Formula; Symmetry; System; Functional; Result; experiment
As1 Co1 Hf1; F-43m; temperature: 300; Boltzmann equation in PET-MAD, on a structure that the potential relaxed and DFT didn't; "mean lattice thermal conductivity at 300 K by the Boltzmann equation in a learned potential 12.95 W/(m K); lattice thermal conductivity in its best direction at 300 K by the Boltzmann equation in a learned potential 12.95 W/(m K); lattice thermal conductivity in its worst direction at 300 K by the Boltzmann equation in a learned potential 12.95 W/(m K); ratio of the best direction's lattice thermal conductivity to the worst's at 300 K by the Boltzmann equation in a learned potential 1.00; mean lattice thermal conductivity with one isotope of each element at 300 K by the Boltzmann equation in a learned potential 13.04 W/(m K); mean width of the phonons, as a share of their frequency, at 300 K by the Boltzmann equation in a learned potential 0.67 %"; -
O4 Rh2 Sr1; P2/c; -; r²SCAN; volume 13.3 Å³ per atom; -
Cu2CmBS4; P3_121; -; r²SCAN; bulk modulus 91 GPa; -
In2SnTa2O6; Cmcm; -; r2SCAN+rVV10, for the best-conducting or the mean polarisation; energy of the lowest plasmon for the best-conducting or the mean polarisation 3.93 eV; -
As1 Ge2 Ni10 O16; R-3m; -; r²SCAN; calculated band gap 0.00 eV; -
Co1 Ir2 S3 Se1; R-3m; -; r2SCAN+rVV10; volume 17.6 Å³ per atom; -
Al1 Bi2 Rh3; P-62m; -; r²SCAN; "density 10.39 g/cm³; energy above competing phases 353 meV/atom; cohesive energy 4.23 eV/atom; states at Fermi level 0.38 per eV per atom"; -
Li2MgGeO4; Pmn21; -; r²SCAN; calculated least direct gap 4.75 eV; band gap 5.47 eV (orthorhombic Pmn2_1, powder, 300 K, diffuse reflectance spectroscopy)
Ba2 Mg1 O3; C2/c; -; r²SCAN; net magnetic moment 0.00 μB per atom; -
Cs1 Ge2 Si2 Te4 Ti4; C222; -; r²SCAN; formation energy -0.75 eV per atom; -
Be9 Co2 Si1; P-4m2; -; r²SCAN; formation energy -0.22 eV per atom; -
Cu2 Lu1 P3 Zn2; R-3m; -; r²SCAN; formation energy -0.59 eV per atom; -
N2 Sr1 Zn2; P-3m1; -; r²SCAN; net magnetic moment 0.00 μB per atom; -
O5 Rb3 Re1(010) surface; P-1; -; r²SCAN; surface energy 0.23 J/m²; -
N6 Ti5 Zr1; C2/m; -; r2SCAN+DMFT at 600 K with no U on the anions, paramagnetic, from the conductivity under 0.5 eV; plasma energy of the conductivity under 0.5 eV by DMFT 7.06 eV; -
Cs2SnBr2F2; Pnma; -; r2SCAN+rVV10; "change of the mean refractive index with pressure 50.52 10⁻³ per GPa; largest acousto-optic figure of merit for longitudinal sound 81.07 10⁻¹⁵ s³/kg; largest Brillouin figure n⁷p²/ρv 534.5 10⁻⁹ m² s/kg"; -
AlSi4C4N; Cmc21; -; r²SCAN; volume 10.4 Å³ per atom; -
Cu6Sn4Si6P12S; I-43m; (110) surface; r²SCAN; surface energy 0.87 J/m²; -
Al2 As2 Te1 Zn1; Cmc2_1; -; r2SCAN+rVV10; formation energy -0.54 eV per atom; -
Sr5Cu2O8; I4/mmm; -; perturbation theory (r2SCAN+U); electronic permittivity, as AMSET was given it 4.6; -
NaLi3Ag2Sb2; P-4m2; -; r2SCAN+rVV10; bulk modulus 50 GPa; -
KAl2GeAs; Pnma; -; r2SCAN+rVV10; "lattice thermal conductivity along a at 300 K by the Boltzmann equation in r2SCAN 5.06 W/(m K); lattice thermal conductivity along b at 300 K by the Boltzmann equation in r2SCAN 8.71 W/(m K); lattice thermal conductivity along c at 300 K by the Boltzmann equation in r2SCAN 3.64 W/(m K); free path beyond which half of the heat is carried at 300 K by the Boltzmann equation in r2SCAN 35.0 nm; mean lattice thermal conductivity with one isotope of each element at 300 K by the Boltzmann equation in r2SCAN 5.91 W/(m K); share of the heat-carrying phonons' scattering that is by four-phonon collisions at 300 K by the Boltzmann equation in r2SCAN 11.7 %"; -
zinc blende CdTe; F-43m; temperature: 300; r2SCAN+rVV10; lattice thermal conductivity along c at 300 K by the Boltzmann equation in r2SCAN 5.49 W/(m K); thermal conductivity 6.3 W/(m K) (cubic, 300 K)
LaSbSiO6; P312; temperature: 300, grain: 20; Boltzmann equation in r2SCAN; "mean lattice thermal conductivity at 300 K by the Boltzmann equation in r2SCAN 9.46 W/(m K); lattice thermal conductivity in its worst direction at 300 K by the Boltzmann equation in r2SCAN 8.04 W/(m K); ratio of the best direction's lattice thermal conductivity to the worst's at 300 K by the Boltzmann equation in r2SCAN 1.27; mean width of the phonons, as a share of their frequency, at 300 K by the Boltzmann equation in r2SCAN 1.12 %; share of the lattice thermal conductivity that is tunnelling between modes at 300 K by the Boltzmann equation in r2SCAN 2.02 %; mean lattice thermal conductivity in r2SCAN at 300 K in grains of 20 nm 3.9 W/(m K)"; -